Computed values

crystal & space group & system & observed & theory & result \\
\hline
zincblende cadmium selenide & - & - & CdSe (F-43m): Young's modulus = 53 GPa (film, on GaSb (211)B substrate, nanoindentation); CdSe (P63mc): shear modulus = 15.29 GPa (polycrystal, 295 K, from pulse-echo speeds of sound) & DFT (LDA) & Hill-averaged shear modulus GH 16.48 GPa; polycrystalline Young's modulus (Hill) 45.04 GPa; C11 68.80 GPa; C12 49.74 GPa; C44 23.78 GPa \\
ZrMoN₂ & P-3m1 & - & - & MACE-MPA-0 (machine-learned potential) & Hill-averaged shear modulus GH 110.0 GPa; polycrystalline Young's modulus (Hill) 291.2 GPa; C11 376.3 GPa; C12 178.9 GPa; C13 224.7 GPa; C33 501.2 GPa \\
Cu₂CdSiO₄ & P-3m1 & - & - & SevenNet-l3i5 (machine-learned potential) & Hill-averaged shear modulus GH 18.08 GPa; polycrystalline Young's modulus (Hill) 51.83 GPa; C11 137.7 GPa; C12 94.64 GPa; C13 121.3 GPa; C33 337.6 GPa \\
ZrSSe & P3m1 & - & - & PBE+D3(BJ) & Hill-averaged shear modulus GH 26.73 GPa; polycrystalline Young's modulus (Hill) 64.94 GPa; C11 123.6 GPa; C12 25.17 GPa; C13 9.43 GPa \\
chalcopyrite LiGaTe2 & I-42d & - & - & PET-OMat-S (machine-learned potential) & Hill-averaged shear modulus GH 14.34 GPa; polycrystalline Young's modulus (Hill) 36.51 GPa; C11 39.93 GPa; C12 18.69 GPa; C13 20.94 GPa; C33 40.12 GPa \\
cobalt monogermanide & F-43m & - & - & SevenNet-0 (machine-learned potential) & Hill-averaged shear modulus GH 7.37 GPa; polycrystalline Young's modulus (Hill) 21.63 GPa; energy relative to the P213 phase 666.3 meV/atom \\
Al₆PAs₅ & P3m1 & - & - & GFN1-xTB (tight binding) & Hill-averaged shear modulus GH 29.32 GPa; polycrystalline Young's modulus (Hill) 76.97 GPa; C11 115.0 GPa; C12 49.38 GPa; C13 41.24 GPa; C33 122.0 GPa \\
PbSiC₂ & I-42d & in the SnSiC₂ lattice & - & DFT-PBE & Hill-averaged shear modulus GH 116.5 GPa; polycrystalline Young's modulus (Hill) 290.4 GPa; C11 293.4 GPa; C12 136.4 GPa; C13 140.8 GPa \\
HfPbSi₂O₈ & Pmmm & - & - & SevenNet-l3i5 (machine-learned potential) & Hill-averaged shear modulus GH 79.64 GPa; polycrystalline Young's modulus (Hill) 208.0 GPa \\
CuAu-ordered Ga₂AsSb & - & - & - & MACE-MPA-0 (machine-learned potential) & Hill-averaged shear modulus GH 27.45 GPa; polycrystalline Young's modulus (Hill) 69.80 GPa; C11 92.54 GPa; C12 17.77 GPa; C13 40.24 GPa; C33 76.61 GPa \\
Pb4ZnSe5 & I4/mmm & - & - & PET-OMat-S (machine-learned potential) & Hill-averaged shear modulus GH 14.95 GPa; polycrystalline Young's modulus (Hill) 37.70 GPa; C11 61.17 GPa; C12 32.28 GPa; C13 0.40 GPa; C33 54.69 GPa \\
Fe2Co2Pd3Ni & P2/m & - & - & PET-OMat-S (machine-learned potential) & Hill-averaged shear modulus GH 77.62 GPa; polycrystalline Young's modulus (Hill) 196.8 GPa; VRH Poisson's ratio 0.268; polycrystalline longitudinal sound velocity 5.019 km/s; vt (polycrystal) 2.826 km/s; θD^el 398.4 K \\
C15 Laves phase BaPd₂ & Fd-3m & - & - & MACE-MPA-0 (machine-learned potential) & Hill-averaged shear modulus GH 27.47 GPa; polycrystalline Young's modulus (Hill) 72.55 GPa; C11 91.70 GPa; C12 55.22 GPa; C44 36.15 GPa; VRH Poisson's ratio 0.321 \\
Zn5C2Te & P-62m & - & - & DFT-PBE & Hill-averaged shear modulus GH 31.13 GPa; polycrystalline Young's modulus (Hill) 81.53 GPa; C11 102.3 GPa; C12 51.50 GPa; C13 28.58 GPa; C33 249.3 GPa \\
Pt3GeSi & Cmcm & - & - & MACE-MPA-0 (machine-learned potential) & Hill-averaged shear modulus GH 58.15 GPa; polycrystalline Young's modulus (Hill) 158.6 GPa; VRH Poisson's ratio 0.364; polycrystalline longitudinal sound velocity 4.333 km/s; vt (polycrystal) 2.004 km/s; θD^el 268.2 K \\
InAlPSb & P3m1 & on the lattice of InAlAsSb & - & PBE+D3(BJ) & Hill-averaged shear modulus GH 28.37 GPa; polycrystalline Young's modulus (Hill) 70.21 GPa; C11 85.78 GPa; C12 28.25 GPa; C13 17.37 GPa; C33 103.6 GPa \\